DFT results

## ordered Ca0.5Sr0.5Hg (space group Fm-3m, #225)
DFT-PBEsol results
electronic density of states near the Fermi level (within about 0.2 eV): 0.603 states/eV per atom
average band velocity magnitude at EF: 6.763 10⁵ m/s

## Ga6AlAs3Sb4 (space group R3m, #160)
DFT-PBE results
E_form: -0.21 eV per atom

## ordered Ge0.5Si0.5O2 (space group P2_1, #4), uniaxial strain ∥ [100]: +1%
DFT-r2SCAN results
strain energy: 0.040 meV atom⁻¹
σ (uniaxial, tension positive): 0.424 GPa

## HfSnSi2O8 (space group Immm, #71)
MACE-MPA-0 (machine-learned potential) results
K0: 226 GPa

## rubidium graphite (space group Fddd, #70), uniaxial strain ∥ [010]: -1.2%
DFT-PBE results
strain energy: 3.878 meV atom⁻¹
σ (uniaxial, tension positive): -6.963 GPa

## PtGe4 (space group Ccce)
rev-vdW-DF2 results
E_form: -0.13 eV per atom

## MgAuP (space group P-62m, #189)
DFT-r2SCAN results
remark: doubtful: it includes the strain energy of another functional's geometry
E_form: -0.35 eV per atom

## chalcopyrite NaPN2, (001) in-plane biaxial strain of -0.8%
DFT-PBEsol results
lowest optical phonon frequency at Γ (imaginary shown as negative): 150.1 cm-1
average ε∞: 4.035
n_avg (long-wavelength limit, mean over directions): 2.009
ne − no: -0.003

## ordered Mg0.625Cd0.375S (space group P-4, #81)
SevenNet-0 (machine-learned potential) results
K0: 54 GPa

## W3MoGeSi7 (space group Pm, #6), -3% biaxial (010) strain at constant perpendicular cell length
DFT-r2SCAN results
electronic density of states near the Fermi level (within about 0.4 eV): 0.094 states/eV per atom
strain energy: 53.26 meV atom⁻¹
⟨σ∥⟩ (tension positive): -22.27 GPa

## wurtzite indium(III) phosphide, applied [11-20]–[1-100] shear of +4.5%
PET-OMat-S (machine-learned potential) results
remark: without LO-TO splitting
ω_max(Γ): 312 cm-1
measured: unstrained InP (zinc blende, F-43m): highest zone-centre phonon 305 cm⁻¹ (single crystal, 300 K, Raman scattering)

## 2H-silicon carbide, applied [0001]–[1-100] shear of +3.38%
DFT-PBEsol results
remark: without LO-TO splitting
ω_max(Γ): 828 cm-1
measured: unstrained SiC (3-layer polytype, F-43m): highest zone-centre phonon 795 cm⁻¹ (Raman)

## LaPd2Ga3 (space group P6/mmm, #191), (10-10) in-plane biaxial strain of +1.2%
DFT-r2SCAN results
lattice constant c: 4.357 angstrom
crystallographic density Dx: 8.349 g/cm³
average distance from each atom to its closest neighbor: 2.752 angstrom
minimum first-shell distance around Pd: 2.675 angstrom
longest Pd–neighbour distance in the first coordination sphere: 2.690 angstrom
out-of-plane strain normal to (10-10): -0.948 %
measured: unstrained LaPd2Ga3 (P6/mmm): a = 5.444, c = 4.276 Å (diffraction)

## HgZn4Se4Te (space group Imm2, #44), +2.4% biaxial (001) strain at constant perpendicular cell length
DFT-PBE results
average distance from each atom to its closest neighbor: 2.580 angstrom
minimum first-shell distance around Te: 2.678 angstrom
longest Te–neighbour distance in the first coordination sphere: 2.679 angstrom

## Li2AgAlN2 (space group Pmn2_1, #31), P = 12 GPa
DFT-PBE results
calculated smallest direct gap: 0.318 eV

## Bi3SbTe6, sheet, +2% uniaxial strain along a shortest lattice vector
HSE06@PBE results
EA: 4.41 eV